When Si_Ga (site 2 of 2) in monoclinic Ga2NbSbO8 (Cm, monoclinic) (site fraction 1/8) is calculated with DFT-PBEsol, the theoretical largest spacing between adjacent energy levels near the Fermi level is 1.829 eV and the theoretical occupied-unoccupied gap is 0.000 eV.
When O_i^{0} in Si (simulation box of 32 atoms) is calculated with HSE06@PBE, the theoretical largest spacing between adjacent energy levels near the Fermi level is 1.099 eV and the theoretical occupied-unoccupied gap is 1.099 eV. As measured, undoped Si (diamond cubic, Fd-3m) has a band gap of 1.1 eV.
When a neutral O vacancy (next to 6 Mg) in Mg3ZnO4 (Pm-3m) (32-atom cell) is calculated with DFT-HSE06, the theoretical largest spacing between adjacent energy levels near the Fermi level is 2.382 eV and the theoretical occupied-unoccupied gap is 2.382 eV.
When hexagonal WMoS2Se2 (P-6m2, hexagonal) is calculated with HSE06@PBE, the theoretical largest spacing between adjacent energy levels near the Fermi level is 1.323 eV and the theoretical occupied-unoccupied gap is 1.323 eV. Measurements on WMoS2Se2 (alloy, P63/mmc) find an optical gap of 1.74 eV (nanostructure, UV-Vis absorbance).
We ran DFT-PBE on V_O^{0} (next to 1 Al and 1 Sb) in tetragonal Ba2AlSbO6 (P4/mmm, tetragonal) (simulation box of 30 atoms) and found that its theoretical largest spacing between adjacent energy levels near the Fermi level is 1.253 eV and its theoretical occupied-unoccupied gap is 1.253 eV.
We ran DFT (LDA) on V_Ta^{0} in tetragonal Ba2AlTaO6 (P4/mmm, tetragonal) (simulation box of 40 atoms) and found that its theoretical largest spacing between adjacent energy levels near the Fermi level is 2.631 eV and its theoretical occupied-unoccupied gap is 0.000 eV.
When Al_Zn in tetragonal CaZnO2 (P-4m2, tetragonal) (site fraction 1/8) is calculated with DFT-PBEsol, the theoretical largest spacing between adjacent energy levels near the Fermi level is 1.660 eV and the theoretical occupied-unoccupied gap is 0.000 eV.
We ran DFT-HSE06 on Cd substituting for Tl in Sr2TlAsI2 (P-6m2) (under +0.75% of biaxial strain in the (0001) plane (on the ordered crystal's own axes), 1 in 4) and found that its theoretical largest spacing between adjacent energy levels near the Fermi level is 0.940 eV and its theoretical occupied-unoccupied gap is 0.000 eV.
We ran HSE06@PBE on rhombohedral NaTlO2 (R-3m, rhombohedral) and found that its theoretical largest spacing between adjacent energy levels near the Fermi level is 1.778 eV and its theoretical occupied-unoccupied gap is 1.778 eV.
We ran HSEsol on trigonal SnGe2SeTe2 (P3m1, trigonal) and found that its theoretical largest spacing between adjacent energy levels near the Fermi level is 0.491 eV and its theoretical occupied-unoccupied gap is 0.491 eV.
When defect chalcopyrite CdGa2S4 is calculated with PBE0@PBE, the theoretical largest spacing between adjacent energy levels near the Fermi level is 3.707 eV and the theoretical occupied-unoccupied gap is 3.707 eV. As measured, CdGa2S4 (I-4) has a band gap of 3.44 eV (298 K, direct; nature of gap disputed, absorption).
We ran mBJ on Cd2HgS2Te (P3m1) and found that its theoretical largest spacing between adjacent energy levels near the Fermi level is 0.377 eV and its theoretical occupied-unoccupied gap is 0.377 eV.